Computed values

GGA-PBEsol gives Si2GeN4 (space group P21/m) (+2.4% biaxial strain in the (100) plane) an average volume per atom of 11 Å³ per atom.

GGA-PBEsol predicts that zinc blende SiC (-1.5% biaxial strain parallel to (110)) has an average volume per atom of 10 Å³ per atom. In the lab, unstrained SiC (F-43m) shows a volume of 10.35 Å³/atom (diffraction).